Calculations on cubic Ba₃La (No. 225) with r2SCAN meta-GGA yield a volume per atom of 55.2 Å³/atom.
With PET-OMat-S (machine-learned potential), we obtain for trigonal MoTaNbC₃ (No. 164) a volume per atom of 11.0 Å³/atom.
Calculations on rhombohedral Co₃PtSi₄ (No. 146) with PET-OMat-S (machine-learned potential) yield a volume per atom of 11.8 Å³/atom.
With PET-OMat-S (machine-learned potential), we obtain for orthorhombic MgMnPt₂ (No. 47) (uniaxially strained by +1.5% along [110]) a volume per atom of 15.5 Å³/atom.
With HISS, we obtain for rhombohedral tantalum monoxide (No. 166) a volume per atom of 10.8 Å³/atom. As measured, TaO (Fm-3m) has a volume of 10.81 Å³/atom (diffraction).
With DFT (PBEsol), we obtain for trigonal RaCd₂P₂ (No. 164) a volume per atom of 25.7 Å³/atom.
Calculations on orthorhombic MgAgAl (No. 74) with SevenNet-0 (machine-learned potential) yield a volume per atom of 18.7 Å³/atom.
Calculations on orthorhombic Sc₄GaN₅ (No. 71) with DFT (PBEsol) yield a volume per atom of 10.8 Å³/atom.
With DFT (PBEsol), we obtain for hexagonal Sc₃AlB₈ (No. 191) a volume per atom of 9.4 Å³/atom.
With DFT (PBEsol), we obtain for Sc2InN3 (Pmmm) a volume per atom of 11.7 Å³/atom.
Calculations on AgAlS2 (P-4m2) with r2SCAN meta-GGA yield a volume per atom of 21.2 Å³/atom. Measurements on AgAlS2 (P3m1) find a volume of 18.14 Å³/atom (diffraction).
With optPBE-vdW, we obtain for hexagonal CaMoN₂ (No. 194) a volume per atom of 11.5 Å³/atom.